Simulation summary

At the DFT (r2SCAN) level, AgInCr4Se8 (F-43m) shows a density of states effective mass for electrons of 0.082 m_e, a conduction band effective density of states Nc at room temperature of 5.9e+17 cm^-3, a gap to the next-higher conduction band in the same spin channel of 1.29 eV, an E_CBM(opposite spin) − E_CBM of 0.43 eV, an effective mass of a hole (m*h) of 2.5 m_e and a hole density-of-states effective mass of 4.5 m_e.
According to r2SCAN+rVV10, cubic CsPbBr3 (Pm-3m) has a density of states effective mass for electrons of 0.81 m_e, a conduction band effective density of states Nc at room temperature of 1.8e+19 cm^-3, an energy difference between the first and second conduction bands of 0.00 eV, an effective mass of a hole (m*h) of 0.17 m_e, a hole density-of-states effective mass of 0.17 m_e and an effective density of states for holes at room temperature of 1.7e+18 cm^-3. Experimentally, CsPbBr3 (Pnma) has a hole mass of 0.26 m_e (angle-resolved photoelectron spectroscopy).
According to r2SCAN+rVV10, MgZnTe2 (Cm) has a density of states effective mass for electrons of 0.19 m_e, a conduction band effective density of states Nc at room temperature of 2e+18 cm^-3, an energy difference between the first and second conduction bands of 0.13 eV, an effective mass of a hole (m*h) of 1.0 m_e, a hole density-of-states effective mass of 1.3 m_e and an effective density of states for holes at room temperature of 3.7e+19 cm^-3.
According to r2SCAN+rVV10, MgAl₂Te₄ (P4̄2m) has a density of states effective mass for electrons of 0.64 m_e, a conduction band effective density of states Nc at room temperature of 1.3e+19 cm^-3, an energy difference between the first and second conduction bands of 0.00 eV, an effective mass of a hole (m*h) of 0.90 m_e, a hole density-of-states effective mass of 5.1 m_e and an effective density of states for holes at room temperature of 2.9e+20 cm^-3.
According to r2SCAN+U, Y2FeAlO6 (P21/c) has a density of states effective mass for electrons of 10 m_e, a conduction band effective density of states Nc at room temperature of 8.1e+20 cm^-3, a gap to the next-higher conduction band in the same spin channel of 0.00 eV, an effective mass of a hole (m*h) of 13 m_e, a hole density-of-states effective mass of 11 m_e and an effective density of states for holes at room temperature of 9.5e+20 cm^-3.
According to r2SCAN+U, PrVO3 (P21/c) has a density of states effective mass for electrons of 18 m_e, a conduction band effective density of states Nc at room temperature of 1.9e+21 cm^-3, a gap to the next-higher conduction band in the same spin channel of 0.00 eV, an effective mass of a hole (m*h) of 21 m_e, a hole density-of-states effective mass of 20 m_e and an effective density of states for holes at room temperature of 2.2e+21 cm^-3.
According to r2SCAN+rVV10, C₁₀H₁₈O₆ (P2₁/c) has a density of states effective mass for electrons of 2.8 m_e, a conduction band effective density of states Nc at room temperature of 1.2e+20 cm^-3, an energy difference between the first and second conduction bands of 0.00 eV, an effective mass of a hole (m*h) of 8.8 m_e, a hole density-of-states effective mass of 8.7 m_e and an effective density of states for holes at room temperature of 6.4e+20 cm^-3.
At the DFT (r2SCAN) level, dravite tourmaline NaMg₃Al₆Si₆O₁₈(BO₃)₃(OH)₄ shows a density of states effective mass for electrons of 0.52 m_e, a conduction band effective density of states Nc at room temperature of 9.4e+18 cm^-3, an energy difference between the first and second conduction bands of 1.76 eV, an effective mass of a hole (m*h) of 4.6 m_e, a hole density-of-states effective mass of 4.9 m_e and an effective density of states for holes at room temperature of 2.7e+20 cm^-3.
According to DFT (r2SCAN), CsSc(SeO₃)₂ (Pnma) has a density of states effective mass for electrons of 7.9 m_e, a conduction band effective density of states Nc at room temperature of 5.6e+20 cm^-3, an energy difference between the first and second conduction bands of 0.00 eV, an effective mass of a hole (m*h) of 11 m_e, a hole density-of-states effective mass of 15 m_e and an effective density of states for holes at room temperature of 1.4e+21 cm^-3.
According to DFT (r2SCAN), SrHgZnF6 (P-31c) has a density of states effective mass for electrons of 0.67 m_e, a conduction band effective density of states Nc at room temperature of 1.4e+19 cm^-3, an energy difference between the first and second conduction bands of 0.66 eV, an effective mass of a hole (m*h) of 7.4 m_e, a hole density-of-states effective mass of 10 m_e and an effective density of states for holes at room temperature of 8.5e+20 cm^-3.
At the r2SCAN+rVV10 level, HgCdSnSe₄ (I4̄) shows a density of states effective mass for electrons of 0.11 m_e, a conduction band effective density of states Nc at room temperature of 8.8e+17 cm^-3, an energy difference between the first and second conduction bands of 2.14 eV, an effective mass of a hole (m*h) of 0.64 m_e, a hole density-of-states effective mass of 1.5 m_e and an effective density of states for holes at room temperature of 4.5e+19 cm^-3.
According to DFT (r2SCAN), RbTl₂PaF₈ (I4̄m2) has a density of states effective mass for electrons of 44 m_e, a conduction band effective density of states Nc at room temperature of 7.4e+21 cm^-3, an energy difference between the first and second conduction bands of 0.00 eV, an effective mass of a hole (m*h) of 3.9 m_e, a hole density-of-states effective mass of 9.4 m_e and an effective density of states for holes at room temperature of 7.2e+20 cm^-3.